According to DFT-PBE, Hg2Mg2S3Se (P3m1) has an elastic Debye temperature of 205.8 K. According to DFT (r2SCAN), NaLaZr2O6 (Fm-3m) has a volume of 14.0 Å³/atom. According to DFT-PBE, half-Heusler MgAuSn (pressurized to 1.5 GPa) (remark: without LO-TO splitting) has a highest zone-center phonon frequency of 204 cm-1. At the DFT-PBE level, rutile-type tantalum(IV) oxide shows a formation energy of -2.56 eV/atom. At the DFT (r2SCAN) level, Cs2PbGeO4 (C2) shows a volume of 24.7 Å³/atom. At the DFT-PBE level, Al4As3Sb (Pmm2) shows a volume of 25.1 Å³/atom. According to DFT-PBE, SiGe (C2/c) has a computed smallest direct gap of 0.738 eV. According to DFT-PBEsol, C11b NbSi2 (I4/mmm) (remark: doubtful: it includes the strain energy of another functional's geometry) has a formation energy of -0.56 eV/atom. Experiment gives NbSi2 (hexagonal, P6222) a formation enthalpy of -138.1 kJ/mol (298 K). According to DFT (r2SCAN), NbBi2O6 (Pbca) (at 10 GPa) has a volume of 12.2 Å³/atom. Measurements on NbBi2O6 (Pbca) at ambient pressure find a volume of 13.63 Å³/atom (295 K, diffraction). At the DFT-PBEsol level, sylvite (muriate of potash) shows a volume of 30.4 Å³/atom. In the lab, it shows a volume of 31.15 Å³/atom (diffraction). At the PET-OMAD-S (machine-learned potential) level, Ga2AlN3 (P3m1) shows a volume of 11.1 Å³/atom. According to DFT (r2SCAN), tetragonal calcium titanium oxide ((001) plane strained biaxially by -1.2%) has a lattice constant a of 5.308 Å, a lattice constant c of 7.856 Å, a density of 4.080 g/cm³, a mean distance to the nearest neighbour of 2.036 Å, a shortest distance from Ti to its first shell of neighbours of 1.932 Å and a longest distance from Ti to its first shell of neighbours of 1.964 Å. Measurements on unstrained CaTiO3 (I4/mcm) find a = 5.498, c = 7.783 Å (298 K, diffraction). Measurements on unstrained CaTiO3 (perovskite, Pnma) find a density of 4.01 g/cm³ (from specific gravity). According to PBEsol+D3, PbSiCl6 (P312) (shear strain of +2.25% between the [11-20] and [0001] directions) has an energy relative to the unstrained cell of 0.051 meV/atom and a shear stress of 0.025 GPa. According to revPBE, HAlO2 (Pmmn) (remark: doubtful: it includes the strain energy of another functional's geometry) has a formation energy of -2.09 eV/atom. Measurements on HAlO2 (boehmite, Cmcm) find a formation enthalpy of -990.4 kJ/mol (298.15 K). At the rev-vdW-DF2 level, Zr2Si3C4Ge (P3m1) shows a formation energy of -0.10 eV/atom. At the GFN1-xTB (tight binding) level, SnSi2N4 (P21/m) (remark: doubtful: this method may have relaxed the cell to another structure than the given one) shows a computed band gap of 1.05 eV.